K8HfMo6O24 (P21/c): calculated and measured properties

### Volume
| source | value | notes |
|---|---|---|
| r2SCAN | 17.72 Å³/atom | calculated |
| expt. | 17.63 Å³/atom | diffraction |